C6H14ClNO5 (P21): calculated and measured properties

Volume: calculated: r²SCAN+rVV10 8.31 Å³/atom | measured: 8.72 Å³/atom (295 K, diffraction)